DFT results

ordered BeZnS1.6Te0.4 (Cm, No. 8) / HSE06 / calculated widest gap near the Fermi level: 1.913 eV / calculated gap between filled and empty levels: 1.913 eV
cubic TiS2 (Fd-3m) / HSE06 / calculated widest gap near the Fermi level: 0.265 eV / calculated gap between filled and empty levels: 0.265 eV; vs measured: TiS2 (C6, P-3m1): optical gap = 0.7 eV (298 K, Ti1+xS2, x near 0)
Li7TaO6 (R3, No. 146) / HSE06 / calculated widest gap near the Fermi level: 6.184 eV / calculated gap between filled and empty levels: 6.184 eV
rocksalt MgSe, phosphorus replacing magnesium (PMg), substitution level 1/16 / HSE06 (remark: doubtful) / calculated widest gap near the Fermi level: 1.282 eV; vs measured: undoped MgSe (zincblende, F-43m): band gap = 4.0 eV
Ga7P6As (R3, No. 146), sulfur replacing phosphorus (SP) (site 1 of 2), substitution level 1/12 / HSE06 / calculated widest gap near the Fermi level: 2.158 eV / calculated gap between filled and empty levels: 0.000 eV
Ga8Te3Se4S (P1), Br substituting for Te (site 1 of 3), 1 in 6 / r2SCAN-L / calculated widest gap near the Fermi level: 0.365 eV / calculated gap between filled and empty levels: 0.000 eV
Cs2SiH6 (P-3m1), neutral Si vacancy, 54-atom cell / LDA / calculated widest gap near the Fermi level: 1.569 eV / calculated gap between filled and empty levels: 1.569 eV
Y2S2Se (Immm, No. 71), chlorine replacing sulfur (ClS), substitution level 1/14 / N12 / calculated widest gap near the Fermi level: 1.884 eV / calculated gap between filled and empty levels: 0.000 eV
2H-BaNiO3 (P63/mmc), Rb substituting for Ba, 1 in 6 / HSE06 / calculated widest gap near the Fermi level: 3.072 eV / calculated gap between filled and empty levels: 0.000 eV
Ga2BAs3 (I-4m2, No. 119) / GGA-PBEsol / calculated widest gap near the Fermi level: 0.476 eV / calculated gap between filled and empty levels: 0.476 eV
Sb2Se2Te (R-3m), Ga substituting for Sb, 1 in 26 / rVV10 / calculated widest gap near the Fermi level: 0.323 eV / calculated gap between filled and empty levels: 0.323 eV
BaGaTaO5 (C2/c, No. 15), chlorine replacing oxygen (ClO) (site 1 of 3), substitution level 1/20 / HSE06 / calculated widest gap near the Fermi level: 4.872 eV / calculated gap between filled and empty levels: 0.000 eV
ZnTa2O6 (P42/mnm, No. 136), silver replacing tantalum (AgTa), substitution level 1/8 / GGA-PBEsol / calculated widest gap near the Fermi level: 2.081 eV / calculated gap between filled and empty levels: 0.115 eV; vs measured: undoped ZnTa2O6 (Pbcn): band gap = 4.36 eV
Cs2RbAlCl6 (Fm-3m, No. 225), K substituting for Rb, 1 in 4 / HSE06 / calculated widest gap near the Fermi level: 5.990 eV / calculated gap between filled and empty levels: 5.990 eV
Rb3NbSe3Te (R3m, No. 160), neutral rubidium interstitial (Rb_i), supercell size: 32 atoms / DD-RSH-CAM / calculated widest gap near the Fermi level: 1.687 eV / calculated gap between filled and empty levels: 1.247 eV / net spin moment of the cell: 1 μB / largest spin moment on one atom: 0.650 μB
LaGe2NbO8 (I-4) / AM05 / calculated widest gap near the Fermi level: 2.594 eV / calculated gap between filled and empty levels: 2.594 eV
MgHgSeTe (Pmm2), neutral Hg vacancy, 32-atom cell / HSE06 (remark: doubtful: the run may have ended in a false, metastable or unconverged electronic or spin state) / calculated widest gap near the Fermi level: 1.196 eV / calculated gap between filled and empty levels: 0.000 eV
MgHg2Zn3Te6 (P3m1) / GGA-PBEsol / calculated widest gap near the Fermi level: 0.312 eV / calculated gap between filled and empty levels: 0.312 eV
GaAl2BP4 (P3m1, No. 156) / r²SCAN / calculated widest gap near the Fermi level: 1.070 eV / calculated gap between filled and empty levels: 1.070 eV
Ba2Mn2As2O (C2/m, No. 12) / HSE06 / calculated widest gap near the Fermi level: 1.631 eV / calculated gap between filled and empty levels: 1.631 eV / largest spin moment on one atom: 4.005 μB
Cs3MnH5 (I4/mcm, No. 140) / r2SCAN+rVV10 / calculated widest gap near the Fermi level: 2.168 eV / calculated gap between filled and empty levels: 2.168 eV
HfS3 (P21/m, No. 11), magnesium replacing hafnium (MgHf), dopant: Mg, 25% / GLLB-SC (remark: doubtful: the cells may be in different spin or electronic states, so their differences needn't come from the stated change) / calculated widest gap near the Fermi level: 2.422 eV / calculated gap between filled and empty levels: 2.422 eV; vs measured: undoped HfS3 (monoclinic P2_1/m, P21/m): band gap = 2.45 eV (single crystal, UV-VIS absorption)
CaPS3, germanium replacing phosphorus (GeP) in a sheet, substitution level 1/6 / HSE06 (remark: doubtful: the cell's symmetry or starting geometry may have kept it from a lower structure) / calculated widest gap near the Fermi level: 2.277 eV / calculated gap between filled and empty levels: 1.248 eV / largest spin moment on one atom: 0.119 μB
ordered GeS0.375Se0.5Te0.125 (Pm, No. 6) / B3LYP / calculated widest gap near the Fermi level: 1.863 eV / calculated gap between filled and empty levels: 1.863 eV
ordered Sn0.25Ge0.25Si0.5O2 (P2, No. 3), vanadium replacing tin, substitution level 1/4 / DD-RSH-CAM / calculated widest gap near the Fermi level: 5.598 eV / calculated gap between filled and empty levels: 5.598 eV / net spin moment of the cell: 1 μB / largest spin moment on one atom: 1.010 μB
ordered Cd0.5Zn0.5S0.8Se0.2 (Cm, No. 8), tellurium replacing selenium (TeSe) (site 2 of 2), substitution level 1/4 / HSE06 / calculated widest gap near the Fermi level: 1.828 eV / calculated gap between filled and empty levels: 1.828 eV
Cu2HfSe3 (P21/m) / SCAN0 / calculated widest gap near the Fermi level: 2.006 eV / calculated gap between filled and empty levels: 2.006 eV
GeSb2Te4 (R3m, No. 160), cobalt replacing germanium (CoGe), substitution level 1/4 / HSE06 (remark: doubtful: the moment doesn't fit the electron count, so bands are partly filled on this k-mesh) / calculated widest gap near the Fermi level: 0.286 eV / calculated gap between filled and empty levels: 0.000 eV / net spin moment of the cell: 2.5 μB / largest spin moment on one atom: 1.804 μB
delafossite AgAlO2 (R-3m, No. 166), boron replacing aluminum (BAl), substitution level 1/7 / HSE06 / calculated widest gap near the Fermi level: 2.462 eV / calculated gap between filled and empty levels: 2.462 eV; vs measured: undoped AgAlO2 (3-layer polytype, R-3m): band gap = 3.2 eV (powder, diffuse reflectance)
Ga4NP2As (Cm, No. 8), carbon replacing nitrogen (CN), substitution level 1/4 / HSE06 / calculated widest gap near the Fermi level: 0.428 eV / calculated gap between filled and empty levels: 0.000 eV
Ba6ZrO8 (I4/mmm, No. 139) / HSE06 / calculated widest gap near the Fermi level: 4.029 eV / calculated gap between filled and empty levels: 4.029 eV
SnSi2 (P2/m, No. 10) / HSE06 / calculated widest gap near the Fermi level: 0.504 eV / calculated gap between filled and empty levels: 0.504 eV